Calculated properties

formula & space group & system & theory & result & experiment \\
\hline
CaH$_{2}$ & Fm$\bar{3}$m, #225 & temperature: 300 & r²SCAN & largest eigenvalue of κ$_{lat}$ (r2SCAN, phonon BTE, T = 300 K) 22.16 W/m·K; average lattice thermal conductivity κ$_{L}$ at 300 K without isotope scattering (Boltzmann transport equation, r2SCAN) 23.42 W/m·K; proportion of heat-carrying phonon scattering due to four-phonon interactions in an r2SCAN BTE calculation at 300 K 4 %; cutoff MFP giving half of the total lattice thermal conductivity at 300 K by the BTE with the r2SCAN meta-GGA 36.1 nm; κ$_{lat}$ along the a axis at 300 K from the phonon Boltzmann equation in r2SCAN 22.16 W/m·K; lattice thermal conductivity along the b axis at 300 K (BTE, r2SCAN) 22.16 W/m·K & - \\
TlPb3Se3F & P3m1 & - & rev-vdW-DF2 & ρ$_{calc}$ 8.13 g cm⁻³ & - \\
LuNa3Sb2F12 & P3 & - & r²SCAN & E$_{form}$ -3.06 eV atom⁻¹ & - \\
Bi$_{2}$GeWO$_{8}$ & I$\bar{4}$, #82 & - & r²SCAN & E$_{form}$ -1.79 eV atom⁻¹ & - \\
AgIBr & P$\bar{1}$, #2 & - & the learned potential PET-MAD, at its own relaxed structure and not DFT's & V$_{0}$ (MLIP-relaxed structure) 33.00 Å³/atom; E$_{f}$ (MLIP energies, MLIP-relaxed geometries) -0.245 eV atom⁻¹; MLIP energy above competing phases (MLIP-relaxed structures) 65 meV/atom & - \\
Hg$_{4}$BrF & I4mm, #107 & - & r2SCAN+rVV10 & volume per atom 32.1 Å³/atom & - \\
CaIn$_{2}$Te & I4/mmm, #139 & - & PBEsol & ρ$_{calc}$ 5.47 g cm⁻³; density of states at the Fermi level 0.42 per eV per atom & - \\
KBiSe2 & R-3m & - & r²SCAN & E$_{form}$ -0.92 eV atom⁻¹ & - \\
RhSbTe & Pmn2$_{1}$, #31 & - & r²SCAN & volume per atom 23.1 Å³/atom & - \\
Ag$_{2}$HgSiSe$_{4}$ & Pc, #7 & - & r2SCAN+rVV10 & volume per atom 25.3 Å³/atom & - \\
LiPb$_{2}$InS$_{4}$ & C2/m, #12 & - & HSE06 with spin-orbit coupling & E$_{g}$,dir − E$_{g}$ (HSE06+SOC) 0.26 eV; SOC-induced band gap narrowing (HSE06) 0.11 eV & - \\
antifluorite Mg$_{2}$Si & - & - & r²SCAN & ω$_{max}$(Γ) without LO-TO splitting 283 cm-1; frequency of the most intense IR-active mode 283 cm-1; ratio of strongest-line to total infrared intensity (I$_{max}$/I$_{tot}$) 100 %; I$_{IR}$ of the most intense line 2128 km/mol per formula unit; volume-normalized sum of all IR mode intensities 33.39 km/mol per Å³ & highest zone-centre phonon = 267 cm⁻¹ (at 300 K) \\